Benchmark for Cs2Mo5O16 (C2/c)

Volume
- calculated, r²SCAN: 15.88 Å³/atom
- measured: 15.62 Å³/atom (diffraction)